First-principles data

monoclinic aluminium niobate (space group #12), Au(Nb), 1 in 6 by AM05 (remark: doubtful) -> calculated maximum gap around the Fermi energy 1.316 eV
In₈Co(10-10) surface (space group #189), 13.5 Å film by LDA -> work function 4.09 eV
Sn₃CuAu₂ (space group #149), neutral Cu(Au) (next to 2 Cu and 6 Sn), 36-atom cell by SCAN+rVV10 -> electronic density of states near the Fermi level (within about 0.4 eV) 0.359 states/eV per atom
Sr2Pd3P3 (space group Immm) by r²SCAN -> lattice constant a 4.200 Å, b-axis lattice constant 4.246 Å, unit cell dimension c 34.34 Å; vs experiment: a = 4.199, b = 4.212, c = 34.227 Å (diffraction, on the paper's own axes)
PtCo₃Fe (space group #11) by EV93 -> electronic density of states near the Fermi level (within about 0.2 eV) 0.874 states/eV per atom, electron spin polarization in an energy window around E_F -65.31 %, maximum site-projected spin moment 2.850 μ_B
K3V5O14 (space group P31m) by r²SCAN -> lattice constant a 8.645 Å, unit cell dimension c 5.063 Å; vs experiment: a = 8.68, c = 4.991 Å
Cu₉Ag(010) surface (space group #12), 5.4 Å film by r²SCAN -> ⟨d_NN⟩ 2.491 Å, distance between the top and bottom atomic planes of the slab 3.984 Å, shortest interatomic distance d_min 2.440 Å
AgMn₂Hf₃(110) surface (space group #123), 8.8 Å film by WC -> electronic density of states near the Fermi level (within about 0.2 eV) 1.022 states/eV per atom, electron spin polarization in an energy window around E_F -41.24 %, maximum site-projected spin moment 1.837 μ_B
NiRuW₂, (100) film, about 8 Å thick ({110} on the underlying tetragonal axes) by r²SCAN -> work function 4.63 eV
NiPdTaTe₃ (space group #11), sheet, 1 layer by HSE06+D3(BJ) (remark: doubtful: it includes the strain energy of another functional's geometry) -> formation enthalpy -0.29 eV atom⁻¹
Ni₂Hf₃Ge₃ (space group #63) by TM (remark: doubtful: it includes the strain energy of another functional's geometry) -> formation enthalpy -0.83 eV atom⁻¹
D024 ZrPd3 (space group P63/mmc), (10-11) surface, 9.7 Å film by OFR2 -> electronic density of states near the Fermi level (within about 0.2 eV) 0.466 states/eV per atom
CuNi₂Ru (space group #8), Pt(Cu), 1 in 9 by PBEsol (remark: doubtful) -> total magnetic moment per cell 6.098 μ_B
SnInRu₂ (space group #123), neutral V(Sn), 32-atom cell by SG4 -> electronic density of states near the Fermi level (within about 0.4 eV) 0.951 states/eV per atom
Zn₂PdMg₅ (space group #69), Ag(Pd), 1 in 4 by PBEsol -> substitution energy 0.86 eV
Mo₄WGe₁₀ (space group #69) by r²SCAN -> lattice constant a 4.696 Å, b-axis lattice constant 8.188 Å, unit cell dimension c 23.48 Å, theoretical density 9.522 g/cm^3, ⟨d_NN⟩ 2.664 Å, shortest interatomic distance d_min 2.647 Å
Al₃Cu₂Pt₃ (space group #99) by r²SCAN -> lattice constant a 3.953 Å, unit cell dimension c 7.308 Å, theoretical density 11.54 g/cm^3, ⟨d_NN⟩ 2.528 Å, Cu–neighbour distance averaged over the 12 closest atoms 2.735 Å
BiAg₃Se₄ (space group #31), neutral V(Ag) (site 1 of 2), 32-atom cell by PBEsol (remark: doubtful: the cells may differ in a second way, such as a distortion that only some of them made, so their differences needn't come from the stated change) -> electronic density of states near the Fermi level (within about 0.4 eV) 0.628 states/eV per atom
molybdenum monoboride, (100) film, about 8 Å thick, with Fe for the outermost Mo by optB86b-vdW -> electronic density of states near the Fermi level (within about 0.2 eV) 0.497 states/eV per atom, electron spin polarization in an energy window around E_F -31.26 %, maximum site-projected spin moment 1.850 μ_B
Ru₂VMg (space group #123), neutral Vac(Ru), 32-atom cell, from the pure elements by HSE06 (remark: doubtful: it includes the strain energy of another functional's geometry) -> energy of formation 2.26 eV
TaZr₂SiC₄ (space group #156), P(Si), 1 in 4 by r²SCAN -> lattice constant a 3.394 Å, unit cell dimension c 11.46 Å, ⟨d_NN⟩ (dopant site, 4-fold coordination) 1.950 Å, ΔV_atom/V_atom -0.113 %
Zn₄CaGe₃ (space group #123), neutral V(Ge) (8-fold site), 32-atom cell by HSEsol (remark: doubtful) -> electronic density of states near the Fermi level (within about 0.4 eV) 0.207 states/eV per atom
CuRh₂ (space group #164), neutral Cu(Rh), 27-atom cell, Rh-rich by HSE06 (remark: doubtful: it includes the strain energy of another functional's geometry) -> energy of formation -0.12 eV
MnTlAsI₆(11-20) surface (space group #149), 3.7 Å film by PBEsol -> ⟨d_NN⟩ 2.700 Å, distance between the top and bottom atomic planes of the slab 3.534 Å, shortest interatomic distance d_min 2.617 Å
ZnCs₂Si (space group #63) by PET-MAD-S 1.6 (machine-learned potential) -> formation enthalpy -0.08 eV atom⁻¹
La2AlSi (space group Pmc21), neutral Al-on-La antisite (7-fold site), 32-atom cell by r²SCAN -> electronic density of states near the Fermi level (within about 0.4 eV) 0.755 states/eV per atom
Sb₃Se₂ (space group #166), neutral V(Sb) (3-fold site), 35-atom cell by optB88-vdW -> electronic density of states near the Fermi level (within about 0.4 eV) 0.425 states/eV per atom
Ti₆C₂O(001) surface (space group #136), 9.2 Å film by r²SCAN -> ⟨d_NN⟩ 2.037 Å, distance between the top and bottom atomic planes of the slab 7.653 Å, shortest interatomic distance d_min 1.937 Å
Pb₃Zr₅P (space group #193), neutral V(P), 36-atom cell, from the pure elements by HSE06 (remark: doubtful: it includes the strain energy of another functional's geometry) -> energy of formation 2.67 eV
RhWV₂(110) surface (space group #123), 8.6 Å film by r²SCAN -> calculated band-gap energy 0.00 eV
Sn₄TiS₅Se₅, neutral V(Se) (site 1 of 5) in a sheet, 30-atom cell by HISS -> CBM depth below vacuum 5.05 eV
vanadium(III) oxyfluoride (space group #92), neutral Vac(V), 24-atom cell, from the pure elements by r²SCAN -> energy of formation 4.10 eV